DFT results

CuGeOS (P4/nmm)
functional: PBEsol+DMFT
calculated band gap: 0.00 eV

Mg4MnCd3S4Te4 (Cm), +1.5% uniaxial strain along [010]
functional: DFT-PBEsol
hole mass (harmonic mean over directions): 0.421 m_e
largest spin moment on one atom: 4.213 μB
energy relative to the unstrained cell: 0.770 meV/atom
uniaxial stress, positive in tension: 0.601 GPa

NbW3S3Se5 (P3m1), -2% biaxial strain in the (0001) plane
functional: r2SCAN+D3(BJ)
lattice constant a: 3.226 Å
lattice constant c: 25.57 Å
density: 8.184 g/cm³
mean distance to the nearest neighbour: 2.481 Å
shortest distance from Se to its first shell of neighbours: 2.516 Å
longest distance from Se to its first shell of neighbours: 2.525 Å

ditungsten carbide (P-31m), uniaxially strained by -0.8% along [0001]
functional: PET-OMat-S (machine-learned potential)
energy relative to the unstrained cell: 0.695 meV/atom
uniaxial stress, positive in tension: -2.258 GPa

marcasite FeS2 (Pnnm), +2.4% uniaxial strain along [010]
functional: PET-OMAD-S+D3(BJ) (machine-learned potential)
volume: 12.9 Å³/atom
observed: unstrained FeS2 (Pnnm): volume = 13.61 Å³/atom (diffraction)

LaRuPbSi (P21/m)
functional: DFT-r2SCAN
calculated band gap: 0.00 eV

CrPt12Zn3 (P4/mmm), (001) plane strained biaxially by -1.5%
functional: DFT-PBEsol
density of states within about 0.4 eV of the Fermi level: 0.798 states/eV per atom
spin polarisation near the Fermi level: 16.59 %
largest spin moment on one atom: 2.126 μB
energy relative to the unstrained cell: 6.514 meV/atom
mean in-plane stress, positive in tension: -5.031 GPa

C3HClTe3 (P21/c)
functional: r2SCAN+D3(BJ)
volume: 23.0 Å³/atom

Ba2PtIrSb2 (P-6m2)
functional: DFT-HSE06
density of states within about 0.2 eV of the Fermi level: 0.605 states/eV per atom
shear modulus (Hill average): 25.08 GPa
Young's modulus (Hill average): 66.93 GPa
elastic constant C11: 135.3 GPa
elastic constant C12: 90.86 GPa
elastic constant C13: 30.83 GPa

MgScIr4 (F-43m), uniaxially strained by -0.5% along [111]
functional: DFT-PBEsol
density of states within about 0.2 eV of the Fermi level: 0.892 states/eV per atom
energy relative to the unstrained cell: 0.380 meV/atom
uniaxial stress, positive in tension: -1.514 GPa

Ba2CoAgN (P4/mmm)
functional: BEEF-vdW
volume: 24.6 Å³/atom

Zn3SeTe2 (C222), (001) plane strained biaxially by +0.75%
functional: GLLB-SC
mean electron mass: 0.06 m_e